Ti4CrAlN2 (P-6m2), +1% uniaxial strain along [0001]; GGA-PBEsol; D(E) averaged from about 0.2 eV below to about 0.2 eV above EF: 0.698 states/eV per atom; spin polarisation near the Fermi level: -4.48 %; largest on-site spin moment: 2.169 Bohr magnetons; E_strain: 1.060 meV per atom; σ_uniaxial (tensile > 0): 2.764 GPa
CuAgCl₂ (P-4m2), at 4 GPa; PBE0; calculated minimum direct band gap: 2.744 eV
Sr₂PbZrO₆ (Fm-3m); DFT-LDA; calculated band gap: 2.64 eV
Ta₃W₂C₅ (C2/m), constrained to the Ta₃Nb₂C₅ lattice; rev-vdW-DF2; D(E) averaged from about 0.2 eV below to about 0.2 eV above EF: 0.374 states/eV per atom
caesium telluride (Fm-3m); GGA-PBEsol; E_form: -1.03 eV per atom [measured: Cs2Te (Pnma): formation enthalpy -363 kJ/mol, or -1.254 eV per atom (at 298.15 K, by solution calorimetry)]
lithium niobite (P6₃/mmc), uniaxially strained by -3.6% along [0001]; GGA-PBEsol; V/N: 9.1 Å3/atom [measured: unstrained LiNbO2 (P63/mmc): volume 9.66 Å³/atom (diffraction)]
HfZrTi₂N₄ (Pmmm), (010) biaxial strain, ε = +0.8%; GGA-PBEsol; calculated band gap: 0.00 eV
Ni₂GeSi (Pmm2); r2SCAN meta-GGA; V/N: 12.2 Å3/atom
cubic lithium bismuthide; GGA-PBEsol (remark: without LO-TO splitting); highest phonon wavenumber at q = 0 (without LO–TO splitting): 321 1/cm
hcp copper (P6₃/mmc), at 9 GPa; GGA-PBE; V/N: 11.4 Å3/atom [measured: Cu (Fm-3m) at ambient pressure: volume 11.79 Å³/atom (293 K, diffraction)]
Ba₂CuS₃ (P-6), constrained to the Ba₂CuSe₃ lattice; GGA-PBEsol; net magnetic moment μ: 0.16 μ_B/atom
CaRu₂ZrO₆ (R32), at 10 GPa; r2SCAN meta-GGA; D(E) averaged from about 0.2 eV below to about 0.2 eV above EF: 0.356 states/eV per atom; spin polarisation near the Fermi level: -98.19 %; largest on-site spin moment: 0.776 Bohr magnetons
Mg₂SnSiN₄ (C2); GGA-PBE (remark: doubtful); directional harmonic mean hole mass ⟨1/mh*⟩⁻¹: 4.250 m0
Ti₄C₃N (R-3m), (0001) biaxial strain, ε = -1.5%; MACE-MPA-0 (machine-learned potential); V/N: 9.8 Å3/atom
TiSi₂C₃ (P3m1); r2SCAN meta-GGA; calculated minimum direct band gap: 1.438 eV
Pb₆S₅Se (P-6m2); HSE06 hybrid DFT; calculated minimum direct band gap: 1.788 eV
HfMoCo₂Si₂ (Pmn2₁); MACE-MPA-0 (machine-learned potential); E_form: -0.70 eV per atom
thallium(I) carbonate (C2/m), (010) biaxial strain, ε = +4.5%; GGA-PBEsol; E_strain: 7.128 meV per atom; avg. in-plane stress (+ = tension): 1.574 GPa
CdHgSe₂ (P-4m2); GGA-PBEsol; total energy with respect to the P3m1 structure: -1.63 meV per atom
Ag₃Cu₂Cl₅ (C2/m), -3% biaxial strain in (010), no Poisson relaxation; PBE+U; calculated minimum direct band gap: 1.250 eV
NaMgAs (P4/nmm), +2.4% biaxial strain in the (001) plane; GW (G0W0 from PBE); calculated minimum direct band gap: 1.501 eV
LiRhF₆ (R-3); RPBE; calculated band gap: 0.00 eV
Cu₂In (P6₃/mmc), constrained to the Au₂In lattice; DFT-LDA; D(E) averaged from about 0.2 eV below to about 0.2 eV above EF: 0.332 states/eV per atom
indium(III) phosphide (R-3m); r2SCAN meta-GGA; E_form: -0.25 eV per atom [measured: InP (F-43m): formation enthalpy -0.46 eV/atom (298 K)]
FeRhPdSn (F-43m), at 15 GPa; GGA-PBE; net magnetic moment μ: 0.81 μ_B/atom
copper(II) sulfate (Pmn2₁); GGA-PBEsol; E_form: -1.07 eV per atom [measured: CuSO4 (chalcocyanite, Pnma): formation enthalpy -184.36 kcal/mol]
Cs₆CdZnBr₁₀ (I-42m); GGA-PBE; unit-cell edge length a: 9.889 Å; length of lattice vector c: 15.79 Å; volumetric mass density: 3.816 g/cm^3; nearest-neighbor distance averaged over all atoms: 3.046 Å; shortest Br–neighbor distance in the first coordination shell: 2.441 Å; longest Br bond length in the first coordination shell: 4.556 Å
c-silicon; revTPSS; polycrystalline shear modulus in the Voigt-Reuss-Hill approximation: 62.04 GPa; Young's modulus E in the Hill approximation: 152.6 GPa; c11: 156.7 GPa; c12: 62.64 GPa; c44: 74.67 GPa [measured: shear modulus 65.97 GPa (298 K), Young's modulus 162 GPa, C11 165.8 GPa (single crystal, 300 K), C12 64 GPa (cubic, single crystal, 298 K), C44 79.2 GPa (cubic, single crystal, 298 K)]
Mo₄Hf₄CN₇ (Amm2), at 5 GPa; GGA-PBE; D(E) averaged from about 0.4 eV below to about 0.4 eV above EF: 0.418 states/eV per atom
YIn4N5 (I4/mmm); r2SCAN meta-GGA (remark: without LO-TO splitting); highest phonon wavenumber at q = 0 (without LO–TO splitting): 583 1/cm
V₂CSi (R-3m), (0001) biaxial strain, ε = +1.5%; GGA-PBEsol; mean Fermi velocity ⟨vF⟩: 2.944 10⁵ m/s; E_strain: 4.570 meV per atom; avg. in-plane stress (+ = tension): 4.255 GPa
ZrO2 (Pca21), -2% biaxial strain in the (001) plane; PET-MAD-S 1.6 (machine-learned potential); V/N: 11.1 Å3/atom [measured: unstrained ZrO2 (Pca21): volume 11.28 Å³/atom (diffraction)]